DFT results

r²SCAN run on Mn3B in Cmcm finished: crystal density = 6.77 g cm⁻³, energy relative to the most stable decomposition products = 18 meV atom⁻¹, cohesive energy = 4.19 eV atom⁻¹, density of states at the Fermi level = 0.23 per eV per atom
r²SCAN run on CrTe5 in P2/m, monoclinic finished: volume = 30.2 A^3/atom
r²SCAN run on Ta8Zn in I4/mmm, (110) surface finished: surface energy per unit area = 2.41 J/m2
r²SCAN, against HSE06's band edges run on Zn2GaO2N in Cmc21, orthorhombic, Cu in an interstitial position finished: deepest defect transition level, from the nearer of the VBM and CBM = 0.55 eV
GGA-PBEsol run on Zr2GeN in P63/mmc, hexagonal, (21-30) surface plane finished: WF = 3.34 eV
r²SCAN run on β-LiAl in Fd-3m finished: incompressibility = 50 GPa
r²SCAN run on AgBiPtS2 in Cmc21, orthorhombic finished: formation energy = -0.26 eV atom⁻¹
r²SCAN run on Zr4CuC2N in R-3m, rhombohedral finished: formation energy = -1.01 eV atom⁻¹
r²SCAN run on Zr36B18PN18 in Pm, no spin finished: volume = 12.9 A^3/atom
HSE06 run on BaTe2F10 in C2/c finished: computed direct band gap = 6.70 eV
r²SCAN run on Ca3Al2O6 in I4/mmm, tetragonal finished: volume = 11.5 A^3/atom; vs experiment: Ca3Al2O6 (Pm-3m): volume 13.43 Å³/atom (diffraction)
r²SCAN run on Nb10C7 in C2/m, monoclinic, (10-1) surface plane finished: surface energy per unit area = 2.20 J/m2